First-principles data

Compound & Space group & Case & expt. & Method & Result \\
\hline
PdSn & P63/mmc & - & PdSn (Pnma): volume 18.74 Å³/atom (diffraction) & PET-OMAD-S (machine-learned potential) & volume 20 Å³ per atom \\
ZrSi4C5 & R3m & - & - & GGA-PBEsol & computed smallest direct gap 0.966 eV \\
MnFe2Ni3 & P4/mmm & +0.5% biaxial strain in the (001) plane & - & rSCAN & net magnetic moment 1.8 μB per atom \\
MnBiSbTe$_4$ & - & 2D form & - & GGA-PBE & largest spin moment on one atom 4.622 μB \\